Simulation summary

Crystal	Space group	Case	Method	Remark	Top optical phonon [cm⁻¹]	measured
Co2ZrGe2	I4/mmm	-0.8% biaxial strain in the (110) plane	r2SCAN	without LO-TO splitting	341	-
AgBi$_{3}$S$_{6}$	P$\bar{1}$, #2	-	PBEsol	without LO-TO splitting	332	-
Pb$_{7}$S$_{2}$SeTe$_{4}$	R3m, #160	-	PBEsol	without LO-TO splitting	203	-
Cu3Au-type MnNi$_{3}$	-	under uniaxial strain of +2% in the [110] direction, other dimensions fixed	MEAM (force field)	without LO-TO splitting	307	-
Al$_{2}$NP	P3m1, #156	-	LDA	without LO-TO splitting	736	-
Sc$_{4}$CS$_{2}$	Cmmm, #65	-	PBEsol	without LO-TO splitting	513	-
Sc4BiSb3	Cmmm	-	MACE-MPA-0 (machine-learned potential)	without LO-TO splitting	224	-
AgSnF$_{6}$	P$\bar{1}$, #2	-	MACE-MPA-0 (machine-learned potential)	without LO-TO splitting	556	-
BAl6P6As	R3m	-	PET-OMAD-S (machine-learned potential)	without LO-TO splitting	699	-
HfTaN$_{2}$	P$\bar{3}$m1, #164	-	PBEsol	without LO-TO splitting	513	-
TiLi	P4/nmm	-	PET-MAD-S 1.6 (machine-learned potential)	without LO-TO splitting	331	-
chalcopyrite CuBSe$_{2}$	I$\bar{4}$2d, #122	-	r2SCAN	without LO-TO splitting	579	-
Cs2PbCl2At2	I4/mmm	-	r2SCAN	without LO-TO splitting	114	-
BaBe$_{2}$N$_{2}$	I4/mcm, #140	-	r2SCAN	without LO-TO splitting	990	-
chalcopyrite silver thiogallate	I$\bar{4}$2d, #122	-	PBEsol	without LO-TO splitting	351	highest zone-centre phonon = 368.3 cm⁻¹ (E(TO) mode)
ordered Mg$_{1.75}$Zn$_{0.25}$Sn	P$\bar{4}$3m, #215	-	LDA	without LO-TO splitting	294	-